* NiAlS2 (I-42d, No. 122), Pt incorporated on the Ni sublattice, 10% Pt: r²SCAN (remark: doubtful: the cells may differ in a second way, such as a distortion that only some of them made, so their differences needn't come from the stated change) DOS within ~0.4 eV of EF 0.317 states/eV per atom, spin polarization around the Fermi energy -87.99 %, highest spin moment of any atom 0.968 Bohr magnetons
* Y3Zn2Si4 (C2/m, No. 12), neutral Y antisite on the Zn site, 27-atom cell: r²SCAN average displacement of first-nearest-neighbor atoms away from the defect site 0.060 Å, maximum host-atom displacement 0.354 Å
* GaAl3N4 (R3m, No. 160): r²SCAN length of lattice vector a 3.112 Å, lattice parameter c 61.01 Å
* Ba2SrPd (Immm), Cd substituting for Pd, 11.1% Cd: r²SCAN length of lattice vector a 4.672 Å, b lattice parameter 6.210 Å, lattice parameter c 13.78 Å, mean distance between the dopant and its 6 nearest neighbours 3.328 Å, per-atom volume change ΔV/V0 2.118 %
* Ga2AlAsP2 (C2): PBEsol (remark: doubtful: the cell and its end members may not have kept one structure) enthalpy of mixing ΔH_mix from the F222 end members Ga2AlAs3 and Ga2AlP3 9.842 meV atom⁻¹
* CaY2Pd (P4/mmm, No. 123), neutral Ca vacancy, 32-atom cell, from the pure elements: r²SCAN defect formation enthalpy ΔHf 1.2 eV
* InS (I4/mcm, No. 140): PBEsol E_f -0.4 eV per atom [experiment: InS (Pnnm): formation enthalpy = -133.9 kJ/mol (298 K)]
* Ca2Pt2In (C2/c, No. 15), Ni incorporated on the Pt sublattice, 8.33% Ni: r²SCAN DOS within ~0.4 eV of EF 0.372 states/eV per atom
* Pt3Cu7 (P-1, No. 2), neutral Cu vacancy (site 4 of 4), 30-atom cell: r²SCAN DOS within ~0.4 eV of EF 0.484 states/eV per atom
* V7Zn (R-3m, No. 166), neutral vanadium vacancy (next to 13 V and 1 Zn), 32-atom cell, Zn-rich: HSE06 (remark: doubtful: it includes the strain energy of another functional's geometry) defect formation enthalpy ΔHf 3.2 eV
* HfTiPd (P4/mmm, No. 123): PBEsol cell volume per atom 17 Å³ per atom
* Y2GeSb, (001) thin film, about 8 Å thick (on the ordered crystal's own axes), with La for the outermost Y: r²SCAN vacuum work function 3.2 eV
* Mg2La3In (C2/m, No. 12), Ge incorporated on the In sublattice, 1 in 4: SevenNet-l3i5 (machine-learned potential) energy of substitution -0.6 eV
* NiFe, (110) thin film, about 9 Å thick ({100} on the underlying cubic axes), with Cu for the outermost Fe: vdW-DF-cx DOS within ~0.2 eV of EF 0.758 states/eV per atom, spin polarization around the Fermi energy -65.89 %, highest spin moment of any atom 2.582 Bohr magnetons
* Ti2S3 (P-31c), neutral Ti interstitial, 40-atom cell: AM05 DOS within ~0.4 eV of EF 0.731 states/eV per atom
* HfWO5 (C2/m, No. 12), neutral O vacancy (next to 2 Hf and 1 W), 28-atom cell, from the pure elements: r²SCAN defect formation enthalpy ΔHf 5.5 eV
* Mg2Y (I41/amd, No. 141), Ta incorporated on the Y sublattice, 1 in 8: HSE06 energy of substitution 2.0 eV
* Mg4Rh2SnGe (P-6m2): HISS computed bandgap 0.0 eV
* B1 LaAs: PBEsol length of lattice vector a 6.110 Å, density 6.228 g/cm³, mean NN distance 3.055 Å, mean bond length at the La site for 6-fold coordination 3.055 Å [experiment: a = 6.14 Å (rock salt)]
* V4Al5 (I4/mmm), (001) surface, 3.5 Å film: LDA DOS within ~0.2 eV of EF 1.179 states/eV per atom
* PtNiCu2 (I4/mmm, No. 139), neutral Ni antisite on the Cu site, 32-atom cell, from the pure elements: r²SCAN (remark: doubtful: the cells may be in different spin or electronic states, so their differences needn't come from the stated change) defect formation enthalpy ΔHf -0.2 eV
* Ca2BiI (R-3m), neutral I vacancy, 28-atom cell, from the pure elements: r²SCAN defect formation enthalpy ΔHf 3.9 eV
* CaRh2B2(010) slab (Fddd, No. 70), 4.6 Å film: r²SCAN mean NN distance 2.119 Å, geometric slab thickness excluding atomic radii 3.096 Å, minimum distance between any two atoms 1.922 Å
* TlF3 (Pnma): r²SCAN cell volume per atom 12 Å³ per atom [experiment: volume = 12.25 Å³/atom (diffraction)]
* CsNaPtAs2 (C2/c, No. 15), neutral Na vacancy, 30-atom cell, from the pure elements: PET-OMat-S (machine-learned potential) defect formation enthalpy ΔHf 0.9 eV
* CeSi2(110) slab (I41/amd, No. 141), 8.6 Å film: HSE06 DOS within ~0.2 eV of EF 0.698 states/eV per atom
* YNi4Cu8 (C2/m), neutral Ni-on-Cu antisite (14-fold site), 26-atom cell, from the pure elements: HSE06 (remark: doubtful: it includes the strain energy of another functional's geometry) defect formation enthalpy ΔHf 0.1 eV
* Sc3InAl4N8 (Pm, No. 6): MACE-MPA-0 (machine-learned potential) E_f -1.3 eV per atom
* Na4SnSe4(001) slab (P-421c, No. 114), 10.9 Å film: vdW-DF3-opt1 E_vac − E_VBM 5.8 eV
* LaY4Al2(10-11) slab (R-3m, No. 166), 9.0 Å film: HISS computed bandgap 0.0 eV
* LaVO4 (P21/c, No. 14), Ce incorporated on the La sublattice, 1 in 4: HSE06 computed occupied-unoccupied gap 2.693 eV, total magnetization of the cell 1 Bohr magnetons, highest spin moment of any atom 0.971 Bohr magnetons
* Sn3GeSi2 (I-4m2, No. 119): PBEsol+D3 (remark: doubtful: the gap is so narrow that the bands may be crossed or inverted) computed bandgap 0.1 eV